{"compound": "tungsten digermanide", "space_group": "P6222, no. 180", "method": "r²SCAN", "density of states N(E) averaged over approximately E_F ± 0.2 eV [states/eV per atom]": 0.244, "modulus of rigidity (Hill average) [GPa]": 109.0, "Hill Young's modulus E_H [GPa]": 274.2, "elastic modulus C11 [GPa]": 317.5, "elastic modulus C12 [GPa]": 83.28, "elastic modulus C13 [GPa]": 134.5}
{"compound": "ScTiNi2", "space_group": "P4/mmm, no. 123", "method": "r²SCAN", "density of states N(E) averaged over approximately E_F ± 0.2 eV [states/eV per atom]": 0.891, "average band velocity magnitude at E_F [10⁵ m/s]": 3.544}
{"compound": "YAg3Sb2", "space_group": "P-3m1, no. 164", "method": "HSE06", "density of states N(E) averaged over approximately E_F ± 0.2 eV [states/eV per atom]": 0.033}
{"compound": "Sc4PdAg2Ga", "space_group": "R-3m", "method": "r2SCAN-L", "density of states N(E) averaged over approximately E_F ± 0.2 eV [states/eV per atom]": 0.810}
{"compound": "lithium ozonide", "space_group": "Imm2, no. 44", "system": "+3.6% shear strain between [010] and [100]", "method": "MS0", "density of states N(E) averaged over approximately E_F ± 0.2 eV [states/eV per atom]": 0.200, "average band velocity magnitude at E_F [10⁵ m/s]": 3.362, "strain energy [meV/atom]": 1.121, "σ_shear [GPa]": 1.022}
{"compound": "LiIr2AgO6", "space_group": "R3, no. 146", "system": "+2% uniaxial strain along [11-20], other dimensions held", "method": "vdW-DF-cx", "density of states N(E) averaged over approximately E_F ± 0.2 eV [states/eV per atom]": 0.654}
{"compound": "Sr2RuFeO6", "space_group": "C2/m, no. 12", "method": "OFR2", "density of states N(E) averaged over approximately E_F ± 0.2 eV [states/eV per atom]": 0.357, "electron spin polarization in an energy window around E_F [%]": 19.68, "max. atomic spin moment m_s [μB]": 3.110}
{"compound": "Zr2Nb2Ge3", "space_group": "C2/m, no. 12", "method": "WC", "density of states N(E) averaged over approximately E_F ± 0.2 eV [states/eV per atom]": 0.438}
{"compound": "delafossite CuMnO2", "space_group": "R-3m, no. 166", "method": "MS0", "density of states N(E) averaged over approximately E_F ± 0.2 eV [states/eV per atom]": 0.392, "average band velocity magnitude at E_F [10⁵ m/s]": 2.042, "electron spin polarization in an energy window around E_F [%]": 100, "max. atomic spin moment m_s [μB]": 3.857, "lab value": "CuMnO2 (triclinic, magnetically ordered, P-1): ordered moment = 3.05 μB (powder, for Mn, earlier neutron diffraction)"}
{"compound": "Mg5PdIn2", "space_group": "I4/mmm, no. 139", "system": "-0.5% biaxial strain in the (001) plane", "method": "optB88-vdW", "remark": "doubtful", "density of states N(E) averaged over approximately E_F ± 0.2 eV [states/eV per atom]": 0.326}
{"compound": "YAgCd", "space_group": "C2/m", "system": "on the lattice of YAgAl", "method": "HSE06", "density of states N(E) averaged over approximately E_F ± 0.2 eV [states/eV per atom]": 0.634}
{"compound": "BaLuCuNiO5", "space_group": "P4mm", "method": "PBEsol", "density of states N(E) averaged over approximately E_F ± 0.2 eV [states/eV per atom]": 0.406}
{"compound": "ordered Zr0.5Ti0.5Te2", "space_group": "P2/m, no. 10", "method": "rev-vdW-DF2", "remark": "doubtful: the average over energy may be far from the value at the Fermi level itself, and can even change the other way", "density of states N(E) averaged over approximately E_F ± 0.2 eV [states/eV per atom]": 0.369}
{"compound": "Co6Pt2FeNi", "space_group": "Amm2, no. 38", "method": "GAM", "density of states N(E) averaged over approximately E_F ± 0.2 eV [states/eV per atom]": 0.945, "electron spin polarization in an energy window around E_F [%]": -69.37, "max. atomic spin moment m_s [μB]": 2.933}
{"compound": "Mn5Fe", "space_group": "Cm, no. 8", "system": "-1.6% biaxial strain in the (100) plane", "method": "HSEsol", "density of states N(E) averaged over approximately E_F ± 0.2 eV [states/eV per atom]": 0.804}
{"compound": "CuAlSeTe", "space_group": "R3m, no. 160", "method": "r²SCAN", "density of states N(E) averaged over approximately E_F ± 0.2 eV [states/eV per atom]": 0.184, "average band velocity magnitude at E_F [10⁵ m/s]": 3.266}
{"compound": "Ru5CoAl4", "space_group": "P4/mmm", "method": "BEEF-vdW", "density of states N(E) averaged over approximately E_F ± 0.2 eV [states/eV per atom]": 0.983, "electron spin polarization in an energy window around E_F [%]": 0.98, "max. atomic spin moment m_s [μB]": 1.839}
{"compound": "MnHfSb2", "space_group": "P-3m1", "method": "PBEsol", "density of states N(E) averaged over approximately E_F ± 0.2 eV [states/eV per atom]": 0.679, "average band velocity magnitude at E_F [10⁵ m/s]": 3.708, "electron spin polarization in an energy window around E_F [%]": -4.14, "modulus of rigidity (Hill average) [GPa]": 46.92, "Hill Young's modulus E_H [GPa]": 116.3, "elastic modulus C11 [GPa]": 106.0}
{"compound": "Rh8CuNi", "space_group": "P4/mmm, no. 123", "system": "at 16 GPa", "method": "PBEsol", "density of states N(E) averaged over approximately E_F ± 0.2 eV [states/eV per atom]": 1.251}
{"compound": "TiWMn", "space_group": "I4mm", "system": "+2% biaxial strain in the (110) plane", "method": "mBEEF", "remark": "doubtful: the differences between the cells may be largely numerical noise or rounding", "density of states N(E) averaged over approximately E_F ± 0.2 eV [states/eV per atom]": 0.416, "average band velocity magnitude at E_F [10⁵ m/s]": 5.345}
{"compound": "Zr2ReTe6", "space_group": "C2/m, no. 12", "method": "HSE06", "density of states N(E) averaged over approximately E_F ± 0.2 eV [states/eV per atom]": 0.274}
{"compound": "Y2InC", "space_group": "P63/mmc, no. 194", "method": "r²SCAN", "density of states N(E) averaged over approximately E_F ± 0.2 eV [states/eV per atom]": 0.697, "modulus of rigidity (Hill average) [GPa]": 42.75, "Hill Young's modulus E_H [GPa]": 107.1, "elastic modulus C11 [GPa]": 138.9, "elastic modulus C12 [GPa]": 53.67, "elastic modulus C13 [GPa]": 28.10}
{"compound": "Rh2Co3", "space_group": "I4/mmm, no. 139", "method": "PBEsol", "density of states N(E) averaged over approximately E_F ± 0.2 eV [states/eV per atom]": 1.338, "electron spin polarization in an energy window around E_F [%]": -21.80, "max. atomic spin moment m_s [μB]": 1.657}
{"compound": "Y3Ir", "space_group": "Cmcm, no. 63", "system": "at 6 GPa", "method": "r²SCAN", "density of states N(E) averaged over approximately E_F ± 0.2 eV [states/eV per atom]": 0.908}